1. L12 TaRh$_3$: MACE-MPA-0 (a learned potential that was trained on PBE), at its own relaxed structure and not DFT's V/N 15 Å³/atom; vs experiment: volume = 14.38 Å³/atom (diffraction)
2. cubic PbF$_2$ [No. 225]: B3LYP V/N 18 Å³/atom; vs experiment: volume = 17.38 Å³/atom (diffraction)
3. tetragonal Sc$_2$Co [No. 140]: vdW-DF2 V/N 19 Å³/atom; vs experiment: volume = 19.04 Å³/atom (diffraction)
4. NbFeSb half-Heusler: BLYP V/N 18 Å³/atom
5. trigonal Cs$_3$Sb$_2$Cl$_9$ [No. 150]: r2SCAN-L V/N 33 Å³/atom; vs experiment: volume = 33.68 Å³/atom (diffraction)
6. nickelphosphide (Ni$_3$P): MACE-MPA-0 (a learned potential that was trained on PBE), at its own relaxed structure and not DFT's V/N 11 Å³/atom; vs experiment: volume = 10.98 Å³/atom (diffraction)
7. 1T-VSe$_2$ [No. 164]: LAK V/N 23 Å³/atom
8. rock-salt NbC [No. 225]: rev-vdW-DF2 V/N 11 Å³/atom; vs experiment: volume = 11.16 Å³/atom (diffraction)
9. Cr3Si-type Mo$_3$Si: LAK V/N 15 Å³/atom; vs experiment: volume = 14.64 Å³/atom (diffraction)
10. C14 ScOs$_2$: HSEsol V/N 16 Å³/atom
11. spinel CuRh$_2$S$_4$: B3LYP V/N 18 Å³/atom; vs experiment: volume = 16.76 Å³/atom (diffraction)
12. cochromite (CoCr$_2$O$_4$): LAK V/N 11 Å³/atom; vs experiment: volume = 10.34 Å³/atom (diffraction)
13. Nb: rev-vdW-DF2 V/N 18 Å³/atom; vs experiment: volume = 18.56 Å³/atom (diffraction)
14. tetragonal Re$_2$Al [No. 139]: PET-MAD (a learned potential that was trained on r2SCAN), at its own relaxed structure and not DFT's V/N 14 Å³/atom
15. chalcopyrite ZnSiP$_2$ [No. 122]: HSE06 V/N 19 Å³/atom
16. B2 IrAl [Pm-3m]: r2SCAN V/N 13 Å³/atom
17. orthorhombic BaLa$_2$In$_2$S$_7$ [No. 55]: BEEF-vdW V/N 25 Å³/atom
18. monoclinic La$_2$O$_2$(SO$_4$) [No. 15]: HSEsol V/N 13 Å³/atom
19. orthorhombic Na$_2$Ga$_2$GeS$_6$ [No. 43]: PBE+D3 V/N 23 Å³/atom; vs experiment: volume = 23.31 Å³/atom (293 K, diffraction)
20. trigonal SrCd$_2$Sb$_2$ [No. 164]: PBE V/N 31 Å³/atom; vs experiment: volume = 30.04 Å³/atom (diffraction)
21. Cs2Hg3S4 [Ibam]: r2SCAN V/N 30 Å³/atom; vs experiment: volume = 29.19 Å³/atom (293 K, diffraction)
22. orthorhombic YNiAl$_2$ [No. 63]: PET-OMATPES (a learned potential that was trained on r2SCAN), at its own relaxed structure and not DFT's V/N 18 Å³/atom
23. tetragonal EuPd$_2$Si$_2$ [No. 139]: revPBE V/N 18 Å³/atom
24. yellow-phase CsSnI$_3$: BLYP V/N 53 Å³/atom; vs experiment: volume = 43.59 Å³/atom (300 K, diffraction)